Computed values

NaCl-type HoN
functional: PBEsol
remark: not the ground state
unit-cell parameter a: 4.808 Å
density: 10.70 g/cm^3
average nearest-neighbor distance: 2.404 Å
average distance from Ho to its 6 nearest neighbors: 2.404 Å
measured: a = 4.874 Å (NaCl type), density = 10.26 g/cm³ (cubic, theoretical density)

As1 In2 Sb1 in P-4m2, Sn-for-In substitution (next to 4 As), 12.5% Sn
functional: LDA
unit-cell parameter a: 4.463 Å
length of lattice vector c: 12.46 Å
average bond length at the dopant site (4 nearest neighbors): 2.668 Å
relative change in volume per atom: 1.608 %

Hf1 Sn1 Te4 in Imma
functional: r2SCAN
unit-cell parameter a: 7.965 Å
lattice parameter b: 8.336 Å
length of lattice vector c: 12.08 Å

Co1 Ru1 Si1 in P-62m, Al-for-Si substitution (next to 3 Co, 6 Ru and 2 Si), 1 in 9
functional: PBEsol
unit-cell parameter a: 6.735 Å
length of lattice vector c: 2.764 Å
average bond length at the dopant site (11 nearest neighbors): 2.515 Å
relative change in volume per atom: 0.588 %

C1 Ge1 Si1 Sn1 in P3m1
functional: PBE
unit-cell parameter a: 3.748 Å
length of lattice vector c: 6.238 Å

Pt1 S2 Se2 Ti1 in P3m1, Cl-for-Se substitution (next to 3 Pt), 12.5% Cl
functional: rev-vdW-DF2
unit-cell parameter a: 3.547 Å
length of lattice vector c: 11.23 Å
average bond length at the dopant site (3 nearest neighbors): 2.518 Å
relative change in volume per atom: -2.659 %

Au2Mg in I4/mmm
functional: r2SCAN
unit-cell parameter a: 3.436 Å

Cd2MgS3 in P3m1, As substituting for S (next to 1 Cd and 3 Mg), 1 in 12
functional: PBEsol
unit-cell parameter a: 4.096 Å
length of lattice vector c: 10.08 Å
average bond length at the dopant site (4 nearest neighbors): 2.592 Å
relative change in volume per atom: 1.547 %

TiO2-II in Pbcn
functional: r2SCAN
unit-cell parameter a: 4.549 Å
lattice parameter b: 5.515 Å
length of lattice vector c: 4.909 Å
measured: a = 4.531, b = 5.501, c = 4.906 Å (powder, on the paper's own axes)

NaBeSb in P63/mmc, under -1.6% of biaxial strain in the (0001) plane
functional: PBEsol
unit-cell parameter a: 4.074 Å
length of lattice vector c: 9.225 Å
measured: unstrained NaBeSb (P63/mmc): a = 4.144, c = 9.32 Å (single crystal, powder and single-crystal diffraction)

CoNiB in Ima2
functional: r2SCAN
unit-cell parameter a: 4.177 Å
lattice parameter b: 4.967 Å
length of lattice vector c: 4.967 Å

Sb4 Se3 Te3 in Cm
functional: LDA
unit-cell parameter a: 19.42 Å
lattice parameter b: 4.129 Å
length of lattice vector c: 7.120 Å
density: 6.502 g/cm^3
average nearest-neighbor distance: 2.865 Å
lattice angle β of the conventional cell: 98.05 deg

MoTi in Pm-3m
functional: PBEsol
unit-cell parameter a: 3.125 Å
density: 7.824 g/cm^3
average nearest-neighbor distance: 2.706 Å
shortest nearest-neighbor distance: 2.706 Å

cubic perovskite CsSnF3
functional: PBEsol
unit-cell parameter a: 4.706 Å
density: 4.918 g/cm^3
average nearest-neighbor distance: 2.548 Å
average distance from Sn to its 6 nearest neighbors: 2.353 Å

Ge4 N8 Si1 Sn1 in Pm
functional: PBEsol
unit-cell parameter a: 8.087 Å
lattice parameter b: 3.116 Å
length of lattice vector c: 8.174 Å

1T-PtS2 in P-3m1, Te substituting for S, 1 in 18
functional: rev-vdW-DF2
unit-cell parameter a: 3.601 Å
length of lattice vector c: 5.109 Å
average bond length at the dopant site (3 nearest neighbors): 2.625 Å
relative change in volume per atom: 3.256 %

Zn3S2Se in Cm, Sb substituting for S (site 1 of 4), 12.5% Sb
functional: r2SCAN
unit-cell parameter a: 14.37 Å
lattice parameter b: 3.895 Å
length of lattice vector c: 9.454 Å
average bond length at the dopant site (4 nearest neighbors): 2.558 Å
relative change in volume per atom: 3.186 %

O4 Ti1 Zr1 in P21, Nb-for-Ti substitution, 1 in 4
functional: PBE
unit-cell parameter a: 5.050 Å
lattice parameter b: 5.133 Å
length of lattice vector c: 5.219 Å
average bond length at the dopant site (7 nearest neighbors): 2.073 Å
relative change in volume per atom: 1.192 %

SrSnS3 in Pnma
functional: PBEsol
unit-cell parameter a: 8.124 Å
lattice parameter b: 3.871 Å
length of lattice vector c: 14.11 Å

PtSSe in P-3m1, P substituting for S, 1 in 8
functional: PBE+D3(BJ)
unit-cell parameter a: 3.671 Å
length of lattice vector c: 9.442 Å
average bond length at the dopant site (3 nearest neighbors): 2.421 Å
relative change in volume per atom: -0.922 %

WO3 in P4/nmm, P substituting for O (next to 1 W), under -0.8% of biaxial strain in the (001) plane, 1 in 24
functional: LDA
unit-cell parameter a: 5.263 Å
length of lattice vector c: 4.160 Å
mean dopant–nearest-neighbour distance: 2.199 Å
relative change in volume per atom: 6.625 %

I1 Li1 in Fm-3m
functional: PBEsol
unit-cell parameter a: 5.915 Å
density: 4.295 g/cm^3
average nearest-neighbor distance: 2.958 Å
shortest nearest-neighbor distance: 2.958 Å
measured: a = 6 Å (rock salt, X-ray diffraction), density = 4.06 g/cm³ (B1)

Bi2 Sb2 Se3 Te3, nanosheet
functional: PBEsol
unit-cell parameter a: 4.172 Å
lattice parameter b: 7.222 Å
average nearest-neighbor distance: 2.897 Å
out-of-plane distance between the outermost atoms: 7.382 Å
average distance from Sb to its 6 nearest neighbors: 2.968 Å

Li4Zn4AsP3 in P-43m, Al substituting for Zn, 1 in 8
functional: LDA
unit-cell parameter a: 5.667 Å
average bond length at the dopant site (10 nearest neighbors): 2.707 Å
relative change in volume per atom: 0.600 %

C3 Nb1 Ta2 in I4/mmm, P-for-C substitution (next to 4 Nb and 2 Ta), 1 in 15
functional: PBEsol
unit-cell parameter a: 3.170 Å
length of lattice vector c: 13.47 Å
average bond length at the dopant site (6 nearest neighbors): 2.407 Å
relative change in volume per atom: 2.909 %

Ge5 N8 Sn1 in R-3m
functional: LDA
unit-cell parameter a: 5.867 Å
length of lattice vector c: 14.49 Å

Al2 Ge1 I2, As-for-Ge substitution in a sheet, 1 in 7
functional: PBE
unit-cell parameter a: 3.932 Å
out-of-plane distance between the outermost atoms: 6.614 Å
average bond length at the dopant site (6 nearest neighbors): 2.660 Å
relative variation of the area per atom: 0.360 %

Fe1 Ni3 in I4/mmm, Cu-for-Fe substitution, 12.5% Cu
functional: PBEsol
unit-cell parameter a: 3.488 Å
length of lattice vector c: 6.963 Å
average bond length at the dopant site (12 nearest neighbors): 2.478 Å
relative change in volume per atom: 0.035 %

C8 Si7 Sn1 in R3m, B-for-C substitution (site 7 of 8), 4.17% B
functional: PBEsol
unit-cell parameter a: 3.143 Å
length of lattice vector c: 62.20 Å
average bond length at the dopant site (4 nearest neighbors): 1.950 Å
relative change in volume per atom: 0.738 %

Nb1 S4 V1 in P-6m2
functional: PBE+D3(BJ)
unit-cell parameter a: 3.228 Å
length of lattice vector c: 11.71 Å

Ni1 Pd1 in P4mm
functional: PBEsol
unit-cell parameter a: 2.662 Å
length of lattice vector c: 10.65 Å

Hf1 O4 Zr1 in P-4m2, N-for-O substitution (10-fold site), 3.12% N
functional: LDA
unit-cell parameter a: 3.557 Å
length of lattice vector c: 5.079 Å
average bond length at the dopant site (10 nearest neighbors): 2.418 Å
relative change in volume per atom: 0.384 %